At the DFT-r2SCAN level, Cr₄AuGaC₂ (P6̄m2, no. 187) shows a mean atomic volume of 12.2 Å³/atom. At the r2SCAN+rVV10 level, beta-hafnium nitride iodide shows an energy offset between the first and second valence bands of 0.00 eV. According to DFT-r2SCAN, ordered Sr₀.₅Ca₀.₅SnO₃ (Pmc2₁, no. 26) has a stiffness coefficient c44 of 86.6 GPa, a stiffness coefficient c55 of 98.2 GPa and a stiffness coefficient c66 of 84.4 GPa. According to DFT-r2SCAN, LaPtGa₆ (P4/mmm, no. 123) has a ⟨q_Bader⟩(La) of 1.47 e, a ⟨q_Bader⟩(Pt) of -1.40 e and a ⟨q_Bader⟩(Ga) of -0.01 e. According to DFT-r2SCAN, CeAu₃Al₇ (R3̄c, no. 167) has a mean interband ε″ (800–2500 nm) of 29. According to DFT-r2SCAN, Sc₃SbP (Pmmn, no. 59) has a DOS at the Fermi level (SOC included) of 0.55 per eV per atom. According to r2SCAN+U, Sr₈Fe₂Ru₂O₁₃ (C2/m, no. 12) has an electron density-of-states effective mass of 13 m0, an effective conduction band density of states (300 K) of 1.2e+21 cm⁻³, a ΔE to next CB (same spin) of 0.13 eV, a density of states effective mass of holes of 16 m0, a valence band effective density of states Nv at 300 K of 1.5e+21 cm⁻³ and a VB1–VB2 splitting in the spin channel of the VBM of 0.52 eV. At the DFT-r2SCAN level, BaTl₂ (P6₃/mmc, no. 194) shows a L* value of 84, a CIELAB a* of 1, a CIELAB b* of 9 and a CIE 1976 a,b chroma of 9. At the DFT-r2SCAN level, Ni₅GaP (P4/mmm, no. 123) shows a small-sphere absorption in water over the 400–700 nm range of 18 μm²/μm³ and a small-sphere absorption in water over the 700–1350 nm range of 3.0 μm²/μm³. At the DFT-r2SCAN level, Ba₃Sr₃Ag₂Zn (Amm2, no. 38) (remark: elastically unstable) shows a stiffness coefficient c44 of -1.3 GPa, a stiffness coefficient c55 of 10.0 GPa and a stiffness coefficient c66 of 11.8 GPa. At the DFT-r2SCAN level, Cr₂FeB₂ (P4/mbm, no. 127) shows a stiffness coefficient c11 of 521 GPa, a stiffness coefficient c12 of 161 GPa, a stiffness coefficient c13 of 172 GPa, a stiffness coefficient c33 of 487 GPa, a stiffness coefficient c44 of 260 GPa and a stiffness coefficient c66 of 212 GPa. According to GW (G₀W₀@r2SCAN), MgNiGeO₄ (Imma, no. 74) has a calculated electronic band gap of 4.23 eV. At the DFT-r2SCAN level, NbW₅Mo₆ (Immm, no. 71) shows a mean atomic volume of 15.9 Å³/atom. According to r2SCAN+U, HgNiOsO₆ (P312, no. 149) has an electron effective mass in the ab plane of 1.6 m0 and an electron mass parallel to the c-axis of 0.50 m0. According to r2SCAN+rVV10, ThIBr3 (C2/m) has a CBM effective mass of 3.30 m0. At the r2SCAN+U level, rutile ferrous fluoride (P4₂/mnm, no. 136) shows a stiffness coefficient c11 of 124 GPa, a stiffness coefficient c12 of 97.1 GPa, a stiffness coefficient c13 of 91.0 GPa, a stiffness coefficient c33 of 176 GPa, a stiffness coefficient c44 of 34.4 GPa and a stiffness coefficient c66 of 82.1 GPa. In experiments on it, the C11 is 121.1 GPa (298 K), the C12 is 92.75 GPa (298 K), the C13 is 93 GPa (at 1.5 K) and the C33 is 184 GPa (1.5 K).